DFT results

compound	symmetry	case	method	remark	V/N [Å^3/atom]	measured
Ta5Hf2	I4/mmm	-	PET-OMAD-S (machine-learned potential)	-	18.8	-
PbMnWO6	P312	spins parallel	GGA-PBEsol	-	13.2	-
MgPd3	Pmmn	at p = 6 GPa	GGA-PBEsol	-	14.4	-
MgCdZnHgTe4	Pmm2	-1% uniaxial strain along [010]	GGA-PBEsol	-	32.2	-
Hg2Zn3S5	R3m	-	HSE	-	22.3	-
monoclinic AlNbO4	C2/m	uniaxial strain ∥ [010]: +0.8%	r²SCAN	-	11.8	-
Ti3MoAl2	P4/mmm	at 8 GPa	r²SCAN	-	15.2	-
Zn2Cd2SSe3	P-421m	-	GGA-PBEsol	-	24.2	-
TlKIn2O2	Cm	-	PET-MAD-S 1.6 (machine-learned potential)	-	22.3	-
Zr3Se	Cmcm	uniaxial strain ∥ [010]: +1.5%	r²SCAN	-	21.0	-
Sr2FeCuO4	C2/m	at p = 1.5 GPa	HSE	-	14.9	-
HfZrCN	P4mm	-	SCAN	-	12.2	-
Sc2OS2	P4/nmm	+3.6% biaxial strain in the (001) plane	r²SCAN	-	18.1	-
AgCuAuI2Br2	C2	-	GGA-PBEsol	-	29.6	-
BaGe3O4	P-62c	+0.8% biaxial strain in the (10-10) plane	PET-OMat-S (machine-learned potential)	-	17.9	-
Ti2AuAl	I4/mmm	-	LAK	-	16.7	-
NbTe	P63/mmc	-	AM05	-	21.3	-
2H-NbSe2	-	-	DFT-LDA	-	21.0	volume 21.44 Å³/atom (diffraction)
TaSn3S2Se6	P2/m	-	rev-vdW-DF2	-	25.0	-
Nb6C5As	P-31m	-	GGA-PBEsol	-	12.0	-
Ir8Ni3	C2/m	uniaxial strain ∥ [001]: +0.75%	GGA-PBEsol	-	13.2	-
tetragonal HgO	-	-	DFT-LDA	-	13.8	HgO (Imm2): volume 16.13 Å³/atom (diffraction)
Rb2SbSeCl5	I4mm	-	DFT-LDA	-	26.0	-
GeSeS	P2/m	-	GGA-PBEsol	-	22.4	-
ilmenite-type ZnSiO3	-	-	HSE	-	9.0	ZnSiO3 (C2/c): volume 11.05 Å³/atom (diffraction)
Ge3SnSe2Te2	P4mm	-0.8% uniaxial strain along [110]	PET-OMat-S (machine-learned potential)	-	26.9	-
pyrite-type SiP2	-	-	SevenNet-0 (machine-learned potential)	-	15.8	volume 15.28 Å³/atom (diffraction)
Si2BGe	C2/m	-	MS1	doubtful: a label or description may not fit the structure that was computed	17.8	-
GeSe2	I-42d	+2.4% biaxial strain in the (001) plane	LAK	-	29.9	-
KInCl3	R-3	-	SevenNet-l3i5 (machine-learned potential)	-	32.5	-
Sc3CoAg2	Cmmm	-	GGA-PBEsol	-	17.7	-
K2PtCl6-type Rb2MoBr6	-	-	rVV10+U	-	31.6	-